DFT results

compound  symmetry  case  functional  remark  result  measured
PdPtTe4  P2/m, No. 10  -  r²SCAN+rVV10, for the best-conducting or the mean polarisation  above a zero of ε1 at 5.18 eV that is too damped to count  ħω_p of the lowest plasmon (most conductive polarisation or polarisation average) 19.14 eV  -
trisodium bismuthide  Fm-3m, No. 225  -  r²SCAN+rVV10  -  ΔE_f -0.49 eV/atom  Na3Bi (P63/mmc): formation enthalpy = -180 kJ/mol (powder, experimental enthalpy quoted from thermochemical tables)
NaAsTe2  R-3m, No. 166  temperature: 300, carriers: holes, doping: 19  r2SCAN  -  hole mobility μ_h at room temperature along the second-highest-mobility axis (AMSET) 33 cm²/Vs; deformation potential E_def of the valence band 2.3 eV; ε_inf specified in the AMSET settings 16.9  -
NaAsSe2  C2/c, No. 15  -  r2SCAN  -  mass per unit volume 4.13 g cm⁻³; cohesion energy 2.89 eV/atom  -
Rb2LiYBr6 elpasolite  Fm-3m, No. 225  -  DD-r²SCANH with spin-orbit coupling  -  theoretical band gap 6.86 eV  -
Ca2Sn3Te5  I4/mmm, No. 139  -  r²SCAN+rVV10  -  mass per unit volume 5.57 g cm⁻³; energy above the lowest-energy combination of other phases 17 meV/atom; cohesion energy 3.66 eV/atom  -
NaTeO3  Ima2, No. 46  -  r2SCAN  -  ε_∞ 3.61; min. optical phonon freq. -46 cm⁻¹; frequency of the highest optical mode at the Γ point (LO–TO splitting included) 802 cm⁻¹  -
Ca2Cu3ZnSi4  P-4m2  -  PBEsol  -  magnetic moment 0.00 μB per atom  -
K2Na3Au5H15  Fmmm, No. 69  -  r2SCAN  -  magnetic moment 0.00 μB per atom  -
Sr3CaSi2S8  P1, No. 1  -  r2SCAN  -  average volume per atom 24.3 Å³ per atom  -
Li5Al6H4  P-3m1, No. 164  -  r²SCAN+rVV10  -  magnetic moment 0.00 μB per atom  -
MoTe2  R3m  -  HSE06+D3, of the electrons alone, at long wavelengths  -  birefringence δ 0.970; optical refractive index 4.070  MoTe2 (2H, P63/mmc): refractive index = 4.84 (at 1550 nm, in the basal plane, spectroscopic ellipsometry); MoTe2 (P63/mmc): size of the birefringence = 1.54 (roughly, negative, for light of 1,550 nm, by spectroscopic ellipsometry, on exfoliated multilayer flakes)